{"compound": "L12 TiPt3", "method": "LDA", "average volume per atom [A^3/atom]": 15, "measured": "volume = 14.80 Å³/atom (diffraction)"}
{"compound": "TaPd", "space_group": "P4/nmm, No. 129", "system": "biaxial ε_∥ = +3%, (001) plane", "method": "r²SCAN", "N(E) within ~0.2 eV of E_F [states/eV per atom]": 0.520, "average v_F [10⁵ m/s]": 4.580, "E_strained − E_unstrained [meV atom⁻¹]": 27.58, "mean in-plane stress σ_∥ (positive = tensile) [GPa]": 8.796}
{"compound": "ordered Ba0.5Ca0.5Se", "space_group": "P63/mmc, No. 194", "method": "r²SCAN", "softest optical mode frequency at q = 0 (negative if unstable) [cm-1]": 52.86, "directionally averaged lattice thermal conductivity κ_L at 300 K [W/mK]": 3.939, "300 K lattice thermal conductivity (LTC) transverse to the c axis [W/mK]": 3.919, "κ_L along the c axis at 300 K [W/mK]": 3.980, "average lattice thermal conductivity of the isotopically pure crystal at 300 K [W/mK]": 4.054}
{"compound": "CuGaSeTe", "space_group": "I212121, No. 24", "system": "biaxial ε_∥ = +2.4%, (100) plane", "method": "vdW-DF3-opt2", "E_strained − E_unstrained [meV atom⁻¹]": 5.181, "mean in-plane stress σ_∥ (positive = tensile) [GPa]": 1.570}
{"compound": "Ba2CoSn", "space_group": "R3m", "method": "r²SCAN+rVV10", "average volume per atom [A^3/atom]": 41}
{"compound": "W2Mo", "space_group": "Cmmm, No. 65", "method": "PBEsol", "e-ph coupling constant": 0.316, "mean free path l_e of conduction electrons at 300 K [nm]": 15.08}
{"compound": "HgZn3S3Se", "space_group": "R3m, No. 160", "method": "PBEsol", "theoretical minimum vertical band gap [eV]": 0.979}
{"compound": "Cu2Co2PtNi", "space_group": "P4/mmm, No. 123", "system": "biaxial ε_∥ = +0.5%, (001) plane", "method": "r²SCAN", "ε_⊥ (normal to the (001) plane) [%]": -0.694}
{"compound": "Pb3ZnSTe2Se", "space_group": "Pm, No. 6", "system": "uniaxially strained by +1.2% along [001]", "method": "HSE03", "theoretical bandgap [eV]": 1.1}
{"compound": "Ag2CaPbCl6", "space_group": "R3, No. 146", "method": "PBEsol", "static dielectric constant": 11}
{"compound": "MgGeO3 (magnesium metagermanate)", "space_group": "P21/m, No. 11", "system": "biaxial ε_∥ = +3.6%, (001) plane", "method": "r²SCAN+D3(BJ)", "remark": "without LO-TO splitting", "highest optical phonon frequency at Γ [cm-1]": 829, "measured": "unstrained MgGeO3 (R-3): highest zone-centre phonon = 719 cm⁻¹ (powder, 293 K, Raman spectroscopy)"}
{"compound": "LaAuO2", "space_group": "R-3m", "system": "+1.5% biaxial strain in the (0001) plane, other dimensions held", "method": "N12", "softest optical mode frequency at q = 0 (negative if unstable) [cm-1]": 80.80}
{"compound": "Ga2AlPSb2", "space_group": "P3m1, No. 156", "method": "LDA", "remark": "doubtful: it includes the strain energy of another functional's geometry", "formation energy [eV atom⁻¹]": -0.1}
{"compound": "monoclinic dicopper tin trisulfide", "system": "uniaxially strained by +1% along [001]", "method": "PBEsol", "E_strained − E_unstrained [meV atom⁻¹]": 0.484, "longitudinal stress in uniaxial tension (+) or compression (−) [GPa]": 0.797}
{"compound": "beta-ErH2", "space_group": "Fm-3m", "system": "-2% biaxial strain in the (110) plane", "method": "r²SCAN", "total magnetic moment per atom [Bohr magnetons per atom]": 0.9}
{"compound": "Pb2AlTaO6", "space_group": "Fm-3m", "system": "at 1.5 GPa", "method": "HSE06", "average volume per atom [A^3/atom]": 12}
{"compound": "Be2Sn2P3Sb", "space_group": "C2, No. 5", "method": "PET-MAD-S 1.6 (machine-learned potential)", "formation energy [eV atom⁻¹]": -0.2}
{"compound": "CsLiTe", "space_group": "P4/nmm", "method": "LDA", "direction-averaged hole mass m_h (harmonic mean) [m₀]": 0.662, "G_VRH [GPa]": 9.84, "Young's modulus (Voigt–Reuss–Hill average) [GPa]": 25.45, "C11 [GPa]": 37.25, "C12 [GPa]": 9.42}
{"compound": "K4Pd2S5O", "space_group": "Cm, No. 8", "method": "r²SCAN", "direction-averaged hole mass m_h (harmonic mean) [m₀]": 1.849, "highest phonon frequency at q = 0 for the cell used in the calculation [cm-1]": 369.1, "formation energy referenced to the C2/m phases of K2PdO3 and K2PdS3 [meV atom⁻¹]": 36.57}
{"compound": "Y2PdAg", "space_group": "Amm2, No. 38", "method": "LDA", "N(E) within ~0.2 eV of E_F [states/eV per atom]": 0.657, "average v_F [10⁵ m/s]": 4.217}
{"compound": "SrLuZn2Ga2", "space_group": "P-3m1, No. 164", "method": "PBEsol", "formation energy [eV atom⁻¹]": -0.5}
{"compound": "CuSc3N2S2", "space_group": "P-4m2, No. 115", "method": "r²SCAN", "formation energy [eV atom⁻¹]": -1.6}
{"compound": "KLaTe2", "space_group": "R3m", "method": "WC", "direction-averaged hole mass m_h (harmonic mean) [m₀]": 0.551}
{"compound": "Ti2SiC", "space_group": "P4/mmm, No. 123", "system": "uniaxially strained by -0.5% along [100]", "method": "SevenNet-l3i5 (machine-learned potential)", "softest optical mode frequency at q = 0 (negative if unstable) [cm-1]": -198.6}
{"compound": "Rb2KRhF6", "space_group": "Fm-3m, No. 225", "method": "PBEsol", "softest optical mode frequency at q = 0 (negative if unstable) [cm-1]": -63.56}
{"compound": "Mg5ZnO6", "space_group": "P-6m2, No. 187", "system": "under biaxial strain of +2% in the (11-20) plane, other dimensions fixed", "method": "PET-OMAD-S (machine-learned potential)", "E_strained − E_unstrained [meV atom⁻¹]": 7.912, "mean in-plane stress σ_∥ (positive = tensile) [GPa]": 5.464}
{"compound": "Sr6SnSiNF", "space_group": "F-43m, No. 216", "method": "SevenNet-0+D3(BJ) (machine-learned potential)", "softest optical mode frequency at q = 0 (negative if unstable) [cm-1]": -34.65}
{"compound": "B4Al3NP6", "space_group": "R3m, No. 160", "method": "vdW-DF-cx", "N(E) within ~0.4 eV of E_F [states/eV per atom]": 0.072}
{"compound": "Ba2BiNbO6", "space_group": "C2/m, No. 12", "method": "PBEsol", "formation energy [eV atom⁻¹]": -2.6}
{"compound": "Ti2PtAuIn2", "space_group": "P-6m2, No. 187", "method": "PBEsol", "intrinsic resistivity at 300 K [μΩ·cm]": 33}
{"compound": "AgTaO3 (silver tantalate)", "space_group": "C2/m, No. 12", "method": "r²SCAN+D3(BJ)-ATM", "static dielectric constant": 17, "measured": "AgTaO3 (R3c): static permittivity = 150 (powder, dielectric measurement at 1 MHz)"}
{"compound": "Mg3Sc3Au2", "space_group": "P-62m", "method": "r²SCAN", "crystallographic density D_x [g/cm³]": 5.822, "nearest-neighbor distance averaged over all atoms [Å]": 2.900, "a-axis lattice constant [Å]": 7.594, "lattice constant c [Å]": 3.436, "average distance from the Au site to its 11 nearest neighbors [Å]": 2.992}